{"formula": "rock-salt RbI", "sg": "Fm-3m", "case": "at 1 GPa", "xc": "MS2", "mean atomic volume [Å3/atom]": 47.3, "experiment": "RbI (Fm-3m) at ambient pressure: volume = 49.47 Å³/atom (diffraction)"}
{"formula": "triclinic H2ZnSO5", "sg": "P-1", "case": "(100)-plane biaxial strain: -3.6%", "xc": "PBEsol+D3(BJ)", "remark": "doubtful: the differences between the cells may be largely numerical noise or rounding", "CBM effective mass [m0]": 0.47}
{"formula": "wurtzite AlSb", "sg": "P63mc", "case": "(11-20)-plane biaxial strain: -1.2%", "xc": "DFT (PBE)", "remark": "doubtful", "static relative permittivity": 12.9, "experiment": "unstrained AlSb (zincblende, F-43m): static permittivity = 11.22 (low frequency)"}
{"formula": "tetragonal GaInSe2", "sg": "P4/mmm", "xc": "DFT (PBEsol)", "N(E) within ~0.2 eV of EF [states/eV per atom]": 0.410, "Voigt–Reuss–Hill shear modulus [GPa]": 22.17, "Young's modulus (Voigt–Reuss–Hill average) [GPa]": 59.39, "elastic constant C11 [GPa]": 91.36, "elastic constant C12 [GPa]": 53.59, "elastic constant C13 [GPa]": 39.04}